Task: estimate the DD-r2SCANH with spin-orbit coupling result for InNaTe$_2$ [I4/mcm] (geometry optimized at the r²SCAN+rVV10 level).
Answer: calculated electronic band gap 1.46 eV

Q: What does PBE+D3 give for CaCl2-type CaBr2 [Pnnm]?
A: The calculated electronic band gap is 4.54 eV.

Task: estimate the HSE06 with spin-orbit coupling result for pyrite-type zinc disulfide (at the r²SCAN equilibrium geometry).
Answer: calculated electronic band gap 2.50 eV
As measured, it has a band gap of 2.7 eV.

Q: What does LC-ωPBE give for HT-lithium cobalt oxide (cell and ions relaxed in r2SCAN+U)?
A: The calculated electronic band gap is 9.62 eV.

Q: What does r2SCAN+D3 give for alpha-sodium thiophosphate?
A: The calculated electronic band gap is 2.62 eV.
Measurements on it find a band gap of 4.05 eV (powder, UV-vis diffuse reflectance).

Task: estimate the HSEsol result for cesium silver bismuth chloride double perovskite.
Answer: calculated electronic band gap 2.67 eV
In the lab, Cs2AgBiCl6 (Fm-3m) shows a band gap of 2.77 eV (cubic double perovskite, powder, optical absorption).

Task: estimate the G₀W₀@PBE result for Na$_2$Te (sodium telluride) [Fm$\bar{3}$m] (geometry optimized at the r²SCAN+rVV10 level).
Answer: calculated electronic band gap 3.64 eV

Task: estimate the RPBE result for InBr3 [C2/m].
Answer: calculated electronic band gap 2.62 eV

Task: estimate the HSE result for γ-InSe [R3m].
Answer: calculated electronic band gap 1.55 eV
Experiment gives it a band gap of 1.32 eV (rhombohedral, indirect).

Task: estimate the r²SCAN result for Au$_2$K$_2$S$_4$Sn [P$\bar{1}$].
Answer: calculated electronic band gap 2.04 eV
When it is measured, the band gap is 2.78 eV.

Q: What does G₀W₀@r2SCAN give for Bi$_7$F$_{11}$O$_5$ [C2] (at the r²SCAN equilibrium geometry)?
A: The calculated electronic band gap is 6.02 eV.
Experimentally, it has a band gap of 4.05 eV (UV-vis diffuse reflectance).

Task: estimate the r2SCAN0 result for Ru2TiSi [Fm-3m].
Answer: calculated electronic band gap 1.49 eV
Measurements on it find a band gap of 0.24 eV (polycrystal).